Simulation summary

6H-silicon carbide (P63mc configuration 1 prior to optimization) was studied in GW (G0W0 from PBE), where its theoretical minimum vertical band gap equals 4.059 eV. Experiment gives SiC (cubic, F-43m) a smallest direct gap of 6.0 eV (300 K).

Within PBEsol, yttrium orthoaluminate [R-3] (at a pressure of 4.5 GPa) is found to have a theoretical minimum vertical band gap of 4.803 eV.

Pb3ZrSn2O9 [P-3m1] (constrained to the Pb3ZrTi2O9 lattice) was studied in PBE0, where its theoretical minimum vertical band gap equals 4.635 eV.

Within PBE+D3(BJ), ceria (CeO2) [Fm-3m] (+2% uniaxial strain along [110], other dimensions held) is found to have a theoretical minimum vertical band gap of 2.084 eV. Measurements on unstrained CeO2 (cubic fluorite, Fm-3m) find a smallest direct gap of 3.27 eV (powder, UV-vis absorption).

Within PBE0, YLuO3 [R3c] (+1.5% uniaxial strain along [11-20]) is found to have a theoretical minimum vertical band gap of 6.684 eV.

alpha-gallium oxide was studied in HSE06, where its theoretical minimum vertical band gap equals 4.783 eV. Experimentally, it has a smallest direct gap of 5.3 eV (α (corundum)).

Within HSEsol, YScSi2O7 [C2] is found to have a theoretical minimum vertical band gap of 6.698 eV.

ordered Na0.5Li0.5GaSe2 [C2221] (+1.5% axial strain in the [010] direction) was studied in B3LYP, where its theoretical minimum vertical band gap equals 3.162 eV.

Within HSE06@PBE, GaAl5As6 [P3m1] (on the lattice of GaAl5P6) is found to have a theoretical minimum vertical band gap of 2.748 eV.

Within PBEsol, K2PbSnBr6 [P4/m] (at a pressure of 4 GPa) is found to have a theoretical minimum vertical band gap of 0.388 eV.

Within HSE06@PBE, InGa2Al3N6 [Cm] (ε_biax = +2.4% in the (010) plane) is found to have a theoretical minimum vertical band gap of 2.722 eV.

Within PBE0@PBE, GeSi7C8 [Cm] (on the lattice of SnSi7C8) is found to have a theoretical minimum vertical band gap of 3.850 eV.

aluminum antimonide was studied in r2SCAN, where its theoretical minimum vertical band gap equals 2.002 eV. As measured, it has a smallest direct gap of 2.3 eV (300 K).

Within AM05, Li3AlAs2Mo2O14 [P-1] (-2.4% axial strain in the [001] direction) is found to have a theoretical minimum vertical band gap of 2.673 eV.

Within PBE, Rb2NiTe2 [Immm] (+2% axial strain in the [010] direction) is found to have a theoretical minimum vertical band gap of 0.632 eV.

trigonal selenium [P3221] (ε_biax = -2% in the (0001) plane) was studied in HSE06@PBE, where its theoretical minimum vertical band gap equals 0.823 eV. Measurements on unstrained Se (P3221) find a smallest direct gap of 1.95 eV (at an unstated temperature).